Benchmark for RbLuS2 (R-3m)

Volume: calculated: r²SCAN 26.13 Å³/atom; GGA-PBE 26.58 Å³/atom; r2SCAN+rVV10 25.69 Å³/atom; optB88-vdW 26.22 Å³/atom; DFT-LDA 24.31 Å³/atom; PET-OMAD-S (machine-learned potential) 25.43 Å³/atom; GGA-PBEsol 25.32 Å³/atom; PET-MAD-S 1.6 (machine-learned potential) 25.98 Å³/atom; revPBE+D3(BJ) 25.47 Å³/atom | lab: 26.25 Å³/atom (293 K, diffraction)
Lattice constant a: calculated: GGA-PBEsol 3.936 Å; r²SCAN 3.979 Å; GGA-PBE 4.004 Å | lab: 3.991 Å (X-ray diffraction)
Lattice constant c: calculated: GGA-PBE 23 Å; GGA-PBEsol 22.65 Å; r²SCAN 22.92 Å | lab: 22.838 Å (X-ray diffraction); 22.818 Å (diffraction)